Calculated properties

Crystal & Space group & System & Method & Remark & Calculated band-gap energy [eV] & observed \\
\hline
GeSb2S4 & I-4m2 & - & optB86b-vdW & - & 0.00 & - \\
LaIn$_2$N$_3$ & P$\bar{3}$m1 & P3m1 ordering, 17% unlike pairs & HSE06@PBE & - & 0.94 & - \\
LaAlGe & I4$_1$md & - & optB88-vdW & - & 0.00 & band gap = 0 eV (a metal, no gap) \\
TiTaGeSi3 & C222 & -1.5% biaxial strain in the (010) plane & r2SCAN & - & 0.00 & - \\
PbCdCl$_4$ & P2/m & - & rev-vdW-DF2 & - & 3.24 & - \\
LaOI & P4/nmm & - & r2SCAN+rVV10 & - & 3.69 & band gap = 4.82 eV (powder, diffuse reflectance) \\
Rb$_3$BiCl$_6$ & Fm$\bar{3}$m & lattice parameters set to Cs$_3$BiCl$_6$ values & HSE06@PBE & - & 4.90 & - \\
Ga$_4$PAsSb$_2$ & Pm & uniaxial strain ε = -1.2% along [100] & PBE & - & 0.00 & - \\
cubic Cs$_3$AlF$_6$ & Fm$\bar{3}$m & uniaxial strain ε = -1% along [111] & PBE & - & 6.26 & - \\
HgZnSe2 & P3m1 & on the lattice of HgZnS2 & LDA & doubtful: the gap is so narrow that the bands may be crossed or inverted & 0.10 & - \\
BN & - & 2D form & HSE06 & - & 5.64 & - \\
RuCo & P3m1 & +1.6% uniaxial strain along [0001], other dimensions held & PBEsol & - & 0.00 & - \\
sphalerite-type CdTe & - & - & PBE & - & 0.56 & band gap = 1.5 eV (zinc blende) \\
InGa3N2As2 & Pm & at 12 GPa & MS2 & - & 0.00 & - \\
CoFe & Cmmm & under an applied pressure of 8 GPa & MS2 & - & 0.00 & CoFe (phase not stated) at ambient pressure: band gap = 0 eV (metallic, no gap) \\
defect chalcopyrite CdIn$_2$Te$_4$ & I$\bar{4}$ & uniaxial strain ε = +1.6% along [001] & HSE06 & - & 1.52 & unstrained CdIn2Te4 (I-4): band gap = 1.15 eV (indirect) \\
Li$_3$Ti$_2$SbO$_6$ & C2/m & - & PBE & - & 0.00 & - \\
AlTaO4 & I41md & - & HSEsol & - & 4.12 & - \\
MnSnTa2O8 & C2/m & +1.6% biaxial strain in the (100) plane & PBEsol & - & 0.92 & - \\
6H-ZnSe & - & uniaxial strain ε = -1.5% along [1$\bar{1}$00] & HSE06+D3(BJ) & - & 2.50 & unstrained ZnSe (phase not stated): band gap = 2.81 eV (0 K value from Varshni fit) \\
NbMoN$_2$ & P$\bar{6}$ & uniaxial strain ε = -1.5% along [11$\bar{2}$0] & rev-vdW-DF2 & - & 0.00 & - \\
trigonal Se & P3$_2$21 & - & HSE06@PBE & - & 1.52 & band gap = 1.74 eV (hexagonal, 300 K, direct) \\
NaCaP & P$\bar{6}$2m & - & PBEsol & - & 1.28 & - \\
Cd$_3$Mg$_4$S$_4$Se$_3$ & R3m & - & LDA & - & 1.26 & - \\
PbSnTe$_2$ & R$\bar{3}$m & - & B3PW91 & - & 0.88 & - \\
high quartz (SiO$_2$) & - & under biaxial strain of +1.5% in the (0001) plane, other dimensions fixed & PBE0@PBE & - & 8.08 & unstrained SiO2 (phase not stated): band gap = 9.0 eV (indirect) \\
rock-salt BaO & Fm$\bar{3}$m & - & HSE06 & - & 3.35 & band gap = 4.2 eV (single crystal) \\
Hf$_2$AuAl$_3$ & R$\bar{3}$m & under biaxial strain of +2.4% in the (11$\bar{2}$0) plane, other dimensions fixed & LDA & - & 0.00 & - \\
CdZn$_2$O$_3$ & Cmc2$_1$ & under biaxial strain of +2% in the (001) plane & PBE & - & 0.25 & - \\
Zr$_3$GeO$_8$ & I$\bar{4}$2m & under biaxial strain of +0.8% in the (001) plane & HSE06@PBE & - & 5.97 & - \\
Cu$_2$PbTiO$_4$ & I$\bar{4}$m2 & under an applied pressure of 10 GPa & PBEsol & - & 0.00 & - \\
Ce$_2$CoZrO$_6$ & Fm$\bar{3}$m & - & HSE06 & - & 0.00 & - \\